1. Au$_{3}$O$_{4}$V (C2/c, No. 15): PBE+U unit-cell parameter a 11.62 Å, unit cell dimension b 6.179 Å, c-axis lattice parameter 9.696 Å, interaxial angle β in the conventional cell 120.0 deg
2. Ge$_{2}$PbSnTe$_{5}$ (P3m1, No. 156), (0001) in-plane biaxial strain of +2%: rev-vdW-DF2 unit-cell parameter a 4.359 Å, c-axis lattice parameter 16.77 Å, density ρ 6.672 g/cm3, mean nearest-neighbor separation 2.988 Å, smallest first-neighbour distance of lead 3.058 Å, maximum first-shell bond length around lead 3.058 Å
3. B$_{4}$FeY (Pbam, No. 55): GGA-PBE unit-cell parameter a 5.888 Å, unit cell dimension b 11.39 Å, c-axis lattice parameter 3.375 Å; vs observed: a = 5.905 Å (single crystal, 100 K, single-crystal X-ray diffraction, on the paper's own axes)
4. N$_{3}$NbTaTi (C2, No. 5): r²SCAN unit-cell parameter a 5.311 Å, unit cell dimension b 9.343 Å, c-axis lattice parameter 3.059 Å, density ρ 9.731 g/cm3, mean nearest-neighbor separation 2.139 Å
5. Au$_{2}$CoInSn (P3m1, No. 156): GGA-PBE unit-cell parameter a 4.501 Å, c-axis lattice parameter 5.972 Å, density ρ 10.88 g/cm3, mean nearest-neighbor separation 2.753 Å
6. ordered ZnS$_{0.6}$Se$_{0.2}$Te$_{0.2}$ (R3m, No. 160), (0001) in-plane biaxial strain of -2.4%: GGA-PBE unit-cell parameter a 3.900 Å, c-axis lattice parameter 49.79 Å, density ρ 4.780 g/cm3, mean nearest-neighbor separation 2.384 Å, smallest first-neighbour distance of zinc 2.329 Å, maximum first-shell bond length around zinc 2.654 Å
7. AlGa3O6 (R3): GGA-PBEsol unit-cell parameter a 4.948 Å, c-axis lattice parameter 13.34 Å, density ρ 5.849 g/cm3, mean nearest-neighbor separation 1.908 Å, smallest first-neighbour distance of oxygen 1.882 Å, maximum first-shell bond length around oxygen 2.100 Å
8. ordered GaP$_{0.5}$As$_{0.5}$ (P3m1, No. 156), under 4.5 GPa: GGA-PBEsol unit-cell parameter a 3.839 Å, c-axis lattice parameter 6.342 Å, density ρ 5.032 g/cm3, mean nearest-neighbor separation 2.341 Å, smallest first-neighbour distance of gallium 2.323 Å, maximum first-shell bond length around gallium 2.410 Å
9. ordered In$_{0.25}$Ga$_{0.25}$Al$_{0.5}$N (Cm, No. 8), uniaxial strain ∥ [010]: -2.4%: GGA-PBEsol unit-cell parameter a 11.94 Å, unit cell dimension b 3.148 Å, c-axis lattice parameter 5.649 Å, density ρ 5.217 g/cm3, mean nearest-neighbor separation 1.921 Å, smallest first-neighbour distance of gallium 1.919 Å
10. ordered Sn$_{0.5}$Ge$_{2.5}$N$_{4}$ (Pm, No. 6), (001) in-plane biaxial strain of -1.2%: r²SCAN unit-cell parameter a 8.022 Å, unit cell dimension b 3.101 Å, c-axis lattice parameter 8.234 Å, density ρ 5.488 g/cm3, mean nearest-neighbor separation 1.843 Å, smallest first-neighbour distance of tin 1.961 Å
11. FeNi$_{2}$Pt (Pmm2, No. 25), uniaxial strain ∥ [100]: -0.75%: GGA-PBEsol unit-cell parameter a 3.654 Å, unit cell dimension b 3.695 Å, c-axis lattice parameter 10.62 Å, density ρ 12.79 g/cm3, mean nearest-neighbor separation 2.511 Å, smallest first-neighbour distance of iron 2.444 Å
12. CdCl$_{6}$PbRb$_{2}$ (P4/mmm, No. 123), under 3 GPa: GGA-PBEsol unit-cell parameter a 5.295 Å, c-axis lattice parameter 10.36 Å, density ρ 4.020 g/cm3, mean nearest-neighbor separation 2.772 Å, smallest first-neighbour distance of chlorine 2.450 Å, maximum first-shell bond length around chlorine 2.648 Å
13. Ba$_{3}$O$_{8}$Ti$_{3}$ (C2/m, No. 12): GGA-PBE unit-cell parameter a 10.09 Å, unit cell dimension b 5.682 Å, c-axis lattice parameter 7.030 Å, density ρ 5.636 g/cm3, mean nearest-neighbor separation 2.153 Å, interaxial angle β in the conventional cell 91.85 deg
14. Ba2Ag2PBi (P-6m2), +0.75% biaxial strain in the (11-20) plane: GGA-PBEsol unit-cell parameter a 4.728 Å, c-axis lattice parameter 9.022 Å, density ρ 6.988 g/cm3, mean nearest-neighbor separation 2.953 Å, smallest first-neighbour distance of barium 3.434 Å, maximum first-shell bond length around barium 3.659 Å
15. N$_{2}$TiVW$_{2}$ (C222$_{1}$, No. 20), (001) in-plane biaxial strain of -3%: r²SCAN unit-cell parameter a 5.786 Å, unit cell dimension b 7.540 Å, c-axis lattice parameter 6.096 Å, density ρ 12.35 g/cm3, mean nearest-neighbor separation 2.036 Å, smallest first-neighbour distance of tungsten 2.053 Å
16. CrMoSb$_{4}$ (P2, No. 3): GGA-PBE unit-cell parameter a 6.150 Å, unit cell dimension b 3.294 Å, c-axis lattice parameter 7.006 Å, density ρ 7.430 g/cm3, mean nearest-neighbor separation 2.728 Å, interaxial angle β in the conventional cell 90.28 deg
17. ordered W$_{0.75}$Mo$_{0.25}$C (Amm2, No. 38), uniaxial strain ∥ [100]: +2.25%: GGA-PBE unit-cell parameter a 2.988 Å, unit cell dimension b 5.667 Å, c-axis lattice parameter 10.05 Å, density ρ 13.58 g/cm3, mean nearest-neighbor separation 2.200 Å, smallest first-neighbour distance of tungsten 2.195 Å
18. indium gallium zinc oxide (R3m, No. 160): GGA-PBEsol unit-cell parameter a 3.312 Å, c-axis lattice parameter 25.74 Å, density ρ 6.395 g/cm3, mean nearest-neighbor separation 1.982 Å; vs observed: InGaZnO4 (amorphous): density = 5.9 g/cm³ (film, X-ray reflectivity)
19. m-hafnium(IV) oxide, uniaxial strain ∥ [100]: +1.5%: GGA-PBE unit-cell parameter a 5.245 Å, unit cell dimension b 5.189 Å, c-axis lattice parameter 5.339 Å, density ρ 9.779 g/cm3, mean nearest-neighbor separation 2.099 Å, maximum first-shell bond length around oxygen 2.263 Å; vs observed: HfO2 (P21/c): a = 5.117, b = 5.175, c = 5.291 Å (on the paper's own axes); unstrained HfO2 (monoclinic, P21/c): density = 10.3 g/cm³ (powder)
20. ZrTi2N3 (P-3m1): GGA-PBEsol unit-cell parameter a 3.060 Å, c-axis lattice parameter 7.492 Å, density ρ 6.259 g/cm3, mean nearest-neighbor separation 2.145 Å, smallest first-neighbour distance of zirconium 2.240 Å, maximum first-shell bond length around zirconium 2.240 Å
21. AgCrSSe (R3m, No. 160), under 1.5 GPa: GGA-PBE unit-cell parameter a 3.619 Å, c-axis lattice parameter 20.67 Å, density ρ 5.758 g/cm3, mean nearest-neighbor separation 2.440 Å, smallest first-neighbour distance of selenium 2.549 Å, maximum first-shell bond length around selenium 2.782 Å
22. MgCr4O7 (C2/c): PBE+U unit-cell parameter a 14.24 Å, unit cell dimension b 8.993 Å, c-axis lattice parameter 5.468 Å, interaxial angle β in the conventional cell 112.4 deg
23. AgAuO (Cmme), at 2.5 GPa: GGA-PBEsol unit-cell parameter a 6.293 Å, unit cell dimension b 7.702 Å, c-axis lattice parameter 4.086 Å, density ρ 10.76 g/cm3, mean nearest-neighbor separation 2.026 Å, average of the 2 shortest interatomic distances from the Au site 1.992 Å
24. ordered Sn$_{0.5}$Ge$_{0.5}$N (Ima2, No. 46), (010) in-plane biaxial strain of +3%: GGA-PBE unit-cell parameter a 5.879 Å, unit cell dimension b 7.679 Å, c-axis lattice parameter 5.309 Å, density ρ 6.079 g/cm3, mean nearest-neighbor separation 1.995 Å, smallest first-neighbour distance of nitrogen 1.866 Å
25. NiAs-type niobium(II) sulfide (P6$_{3}$/mmc, No. 194), (0001) in-plane biaxial strain of +3%: r²SCAN unit-cell parameter a 3.394 Å, c-axis lattice parameter 6.480 Å, density ρ 6.422 g/cm3, mean nearest-neighbor separation 2.542 Å, smallest first-neighbour distance of niobium 2.542 Å, maximum first-shell bond length around niobium 2.542 Å; vs observed: unstrained NbS (P63/mmc): a = 3.32, c = 6.46 Å (diffraction)
26. ZrSnS3Te (P3m1): PBE+D3(BJ) unit-cell parameter a 3.719 Å, c-axis lattice parameter 24.14 Å, density ρ 4.980 g/cm3, mean nearest-neighbor separation 2.634 Å, smallest first-neighbour distance of tellurium 2.911 Å, maximum first-shell bond length around tellurium 2.921 Å
27. WSe2, sheet: GGA-PBE unit-cell parameter a 3.318 Å, mean nearest-neighbor separation 2.548 Å, thickness between the outermost atoms 3.361 Å, smallest first-neighbour distance of selenium 2.548 Å, maximum first-shell bond length around selenium 2.548 Å
28. ordered Mg$_{0.25}$Cd$_{0.5}$Zn$_{0.25}$Te (I$\bar{4}$, No. 82): GGA-PBE unit-cell parameter a 6.480 Å, c-axis lattice parameter 12.95 Å, density ρ 5.037 g/cm3, mean nearest-neighbor separation 2.748 Å, smallest first-neighbour distance of magnesium 2.810 Å, maximum first-shell bond length around magnesium 2.810 Å
29. rutile nickelous fluoride (P4$_{2}$/mnm, No. 136): r²SCAN unit-cell parameter a 4.644 Å, c-axis lattice parameter 3.063 Å, density ρ 4.861 g/cm3, mean nearest-neighbor separation 1.989 Å, smallest first-neighbour distance of nickel 1.989 Å, maximum first-shell bond length around nickel 2.006 Å; vs observed: a = 4.651, c = 3.084 Å (tetragonal), density = 4.72 g/cm³ (pycnometry in benzene)
30. ScAlN2 (P3m1), at 15 GPa: GGA-PBEsol unit-cell parameter a 3.435 Å, c-axis lattice parameter 4.232 Å, density ρ 3.838 g/cm3, mean nearest-neighbor separation 1.983 Å, smallest first-neighbour distance of scandium 1.983 Å, maximum first-shell bond length around scandium 2.115 Å
31. Mo$_{2}$Te$_{8}$TiW (Cm, No. 8): rev-vdW-DF2 unit-cell parameter a 28.34 Å, unit cell dimension b 3.569 Å, c-axis lattice parameter 6.215 Å, density ρ 7.823 g/cm3, mean nearest-neighbor separation 2.738 Å, interaxial angle β in the conventional cell 102.7 deg
32. CoGePtSi (Pmc2$_{1}$, No. 26), uniaxial strain ∥ [100]: -3%: GGA-PBE unit-cell parameter a 3.372 Å, unit cell dimension b 6.186 Å, c-axis lattice parameter 5.448 Å, density ρ 10.37 g/cm3, mean nearest-neighbor separation 2.331 Å, smallest first-neighbour distance of germanium 2.360 Å